Computed values

- monoclinic BiSbSeTe2 in Pm: rev-vdW-DF2 formation energy -0.22 eV atom⁻¹
- TiO2-II in Pbcn: DFT (PBE) formation energy -3.04 eV atom⁻¹; vs experimental value: TiO2 (P42/mnm): formation enthalpy = -943.9 kJ/mol (298 K, CODATA review of thermochemical data)
- Th3Si2 in P4/mbm: DFT (PBEsol) formation energy -0.69 eV atom⁻¹; vs experimental value: formation enthalpy = -279.6 kJ/mol (298 K)
- Al3GaN2P2 in Pm: DFT (PBEsol) formation energy -0.63 eV atom⁻¹
- cubic Pb2AlTaO6 in Fm-3m: DFT (r2SCAN) formation energy -2.43 eV atom⁻¹
- tetragonal TiVMnFe in P4mm: DFT (PBEsol) formation energy -0.35 eV atom⁻¹
- monoclinic AlGaAsSb in Pm: DFT (PBE) formation energy -0.25 eV atom⁻¹
- trigonal YSc2N3 in P-3m1: PET-OMat-S (machine-learned potential) formation energy -1.86 eV atom⁻¹
- monoclinic Cs4Hg2Te3S in Pm: DFT (PBEsol) formation energy -0.79 eV atom⁻¹
- monoclinic Fe3PtPd4Ni4 in Pm: SevenNet-0 (machine-learned potential) formation energy -0.03 eV atom⁻¹
- Ba2Ge in Pnma: DFT (PBE) formation energy -0.49 eV atom⁻¹
- orthorhombic Ti4N4Cl3Br in Fmm2, freestanding sheet, 1-layer: r2SCAN+D3(BJ)-ATM formation energy -1.80 eV atom⁻¹
- rhombohedral Ag3PS3 in R3c: DFT (PBEsol) formation energy -0.10 eV atom⁻¹
- tetragonal calcium molybdenum oxide (CaMoO4) in I41/a: DFT (LDA) formation energy -2.85 eV atom⁻¹; vs experimental value: formation enthalpy = -1541.4 kJ/mol (single crystal, 298 K)
- TiIrO4 in Cmmm: DFT (PBE) formation energy -1.86 eV atom⁻¹
- SnGe5Se2Te4 in Cm: DFT (PBEsol) formation energy -0.17 eV atom⁻¹
- rhombohedral Ba2PCl in R-3m: DFT (PBEsol) (remark: doubtful: it includes the strain energy of another functional's geometry) formation energy -1.71 eV atom⁻¹
- GaAlO3 in R3m: MACE-MPA-0 (machine-learned potential) formation energy -2.55 eV atom⁻¹
- rhombohedral RuIr in R-3m: DFT (PBE) (remark: doubtful: it includes the strain energy of another functional's geometry) formation energy 0.01 eV atom⁻¹
- monoclinic Ge4SSeTe2 in Pm, freestanding sheet, 1-layer: rev-vdW-DF2 formation energy -0.10 eV atom⁻¹
- rhombohedral ZrTaC2 in R-3m: DFT (PBEsol) formation energy -0.85 eV atom⁻¹
- rhombohedral GeBi2Te4 in R3m: rVV10 formation energy -0.18 eV atom⁻¹; vs experimental value: GeBi2Te4 (R-3m): formation enthalpy = -149.8 kJ/mol (298 K, EMF)
- orthorhombic MgSiN2 in Pna21: PET-OMAD-S (machine-learned potential) formation energy -1.31 eV atom⁻¹
- BiTeCl in P63mc: PET-OMat-S (machine-learned potential) (remark: doubtful: it includes the strain energy of another functional's geometry) formation energy -0.66 eV atom⁻¹; vs experimental value: formation enthalpy = -165.2 kJ/mol (298 K, from decomposition vapour pressure data)